Simulation summary

| formula | space group | measured | method | electronic band gap E_g at the r²SCAN+SOC level [eV] |
|---|---|---|---|---|
| defect chalcopyrite ZnIn₂Te₄ | - | band gap = 1.4 eV (roughly, a direct gap, at an unstated temperature, by optical absorption) | r²SCAN with spin-orbit coupling | 1.11 |
| Na₂LaBiTe₄ | C2/m | - | r²SCAN with spin-orbit coupling | 1.27 |
| LaBiO₂Se | I4mm | - | r²SCAN with spin-orbit coupling | 1.61 |